Computed values

## trigonal In$_{2}$GaN$_{3}$ in P3m1
MACE-MPA-0 (machine-learned potential) results
elastic constant C44: 45.81 GPa
Poisson's ratio (Hill average): 0.303
Vickers hardness (empirical estimate): 8.220 GPa
longitudinal speed of sound in a polycrystal: 5.473 km/s
transverse speed of sound in a polycrystal: 2.908 km/s
elastic Debye temperature: 395.2 K

## GeBi$_{2}$S$_{2}$Te$_{2}$, 2D form
HSE06@PBE results
ionization potential: 5.2 eV

## La2YLuO6 in P3m1, -1.5% biaxial strain in the (0001) plane
MACE-MPA-0 (machine-learned potential) results
volume: 15 Å³/atom

## rhombohedral ordered Sn$_{0.25}$Si$_{0.75}$ in R3m
PBE+D2 results
calculated band gap: 0.2 eV

## rhombohedral ScVC$_{2}$ in R-3m, (10-10) plane strained biaxially by +2.4%, remaining dimensions unchanged
DFT-PBE results
density of states within about 0.2 eV of the Fermi level: 0.232 states/eV per atom
mean Fermi velocity: 4.065 10⁵ m/s
energy relative to the unstrained cell: 18.68 meV/atom
mean in-plane stress, positive in tension: 11.76 GPa

## cubic Cs$_{2}$NaYCl$_{6}$ in Fm-3m, at 1 gigapascals
DFT (LDA) results
electron effective mass: 1.35 m_e

## WZ GaAs
DFT-PBE results
shear modulus (Hill average): 38.65 GPa
Young's modulus (Hill average): 95.70 GPa
elastic constant C11: 118.3 GPa
elastic constant C12: 39.60 GPa
elastic constant C13: 24.31 GPa
elastic constant C33: 135.0 GPa
measured: GaAs (F-43m): Young's modulus 119 GPa (single crystal); GaAs (phase not stated): shear modulus 46.6 GPa (isotropic average)

## cubic ZrO$_{2}$ in Fm-3m, at 12 gigapascals
DFT-HSE06 results
calculated smallest direct gap: 5.697 eV
measured: ZrO2 (monoclinic, P21/c) at ambient pressure: smallest direct gap 5.3 eV (electron energy loss spectroscopy)

## monoclinic TaNbO$_{5}$ in Pm, +1.5% uniaxial deformation along [001]
HSE06@PBE results
calculated smallest direct gap: 4.383 eV

## KScSn2O6 in Amm2
DFT-r2SCAN results
volume: 13 Å³/atom

## zinc-blende SrO in F-43m
MACE-MPA-0 (machine-learned potential) results
energy relative to the rocksalt structure: 138.9 meV/atom

## AlTaO4 in Cm, Cm order with 50% unlike pairs
DFT-r2SCAN results
density: 5.935 g/cm³
mean distance to the nearest neighbour: 1.819 Å
measured: AlTaO4 (alumotantite, Pbcn): density 7.47 g/cm³